Calculated properties

Crystal, Space group, System, Method, Remark, Mean atomic volume [A^3/atom], lab value
RhCu, Pm3̄m, -, TPSS, -, 13, -
AgSnSeF, P4/nmm, -, DFT (PBEsol), -, 19, -
Sr₃SSe₂, P3̄m1, [11̄00] axis strained uniaxially by +0.5%, LAK, -, 30, -
Cu₂CdTiS₄, I4̄2m, -, PET-MAD-S 1.6 (machine-learned potential), -, 20, -
SrMgAl₄, P6/mmm, [112̄0] axis strained uniaxially by -1%, HISS, -, 22, -
RbAg2RhF6, R-3, +1.6% biaxial strain in the (11-20) plane, DFT (PBEsol), -, 17, -
Zr₂Co, I4/mcm, -, r2SCAN meta-GGA, -, 18, volume = 18.62 Å³/atom (diffraction)
CdRh₂In, Fm3̄m, -, MACE-MPA-0 (machine-learned potential), -, 17, -
In5GaP5As, P3m1, -, GFN1-xTB (tight binding), -, 26, -
HfSnS₄, P3m1, [11̄00] axis strained uniaxially by +1.5%, rVV10, -, 24, -
AuMnS₂, R3̄m, -, HSE06 hybrid DFT, doubtful: it relaxed to a cell whose proportions differ from the given one's by over 8%, 21, -
Mn₂CoSn, F4̄3m, [111] axis strained uniaxially by +2.4%, MACE-MPA-0 (machine-learned potential), -, 14, -
Na₄AuIBrCl, P2/m, -, optB88-vdW, -, 28, -
BiSBr, P2₁/m, under biaxial strain of +0.8% in the (100) plane, HSE06+D3, -, 31, unstrained BiSBr (Pnma): volume = 26.00 Å³/atom (diffraction)
ZrNbMoIr, F4̄3m, -, MACE-MPA-0 (machine-learned potential), -, 17, -
Na₂LiVS₂Se₂, P2, -, DFT (PBEsol), -, 36, -
Sc₆CuAuIn₄, I4/mmm, under biaxial strain of -3% in the (001) plane, r²SCAN+D3(BJ)-ATM, -, 20, -
CsMg₄PAs₂, P4/mmm, under biaxial strain of -1% in the (100) plane, MACE-MPA-0 (machine-learned potential), -, 26, -
FrLiCuPo₂, I4̄m2, -, DFT (PBEsol), -, 31, -
Hf₂ZrSe₂Te₄, P3m1, [112̄0] axis strained uniaxially by +1.6%, rVV10, -, 30, -
Cu₂CdGeSSe₃, Cm, 2 GPa, DFT-LDA, -, 21, -
LaHgAsO, P4/nmm, -, optB88-vdW+U, -, 21, -
CsAuHgTe2, Cmme, -, DFT (PBEsol), -, 36, -
Sr2CdO3, Immm, -, MACE-MPA-0 (machine-learned potential), -, 17, -
ilmenite-type MnNiO₃, -, under biaxial strain of -3% in the (0001) plane, PET-OMat-S (machine-learned potential), -, 10, -
TiAg, Pmma, under biaxial strain of +1.2% in the (010) plane, PET-OMat-S (machine-learned potential), -, 17, unstrained TiAg (P4/mmm): volume = 17.17 Å³/atom (diffraction)
Sr2CN2ClBr, Cm, -, DFT-LDA, -, 21, -
CaC2N2Se2, C2/c, +3.6% uniaxial strain along [010], r²SCAN+D3(BJ), -, 19, -
MgSe, R3m, +1% uniaxial strain along [1-100], revTPSS, -, 27, -
GaAlAsSb, Pmm2, under biaxial strain of -1% in the (001) plane, LAK, -, 27, -
MgNi₂Ga, P4/mmm, -, SOGGA, -, 12, -
Mo2IrNi, Pmmm, -, optPBE-vdW, -, 14, -